How well do first-principles methods describe C18H10F3NO6S4 (P-1)?

Volume: calculated: PET-OMat-S+D3(BJ) (machine-learned potential) 11.69 Å³/atom; rVV10 11.43 Å³/atom | expt.: 11.74 Å³/atom (300 K, diffraction)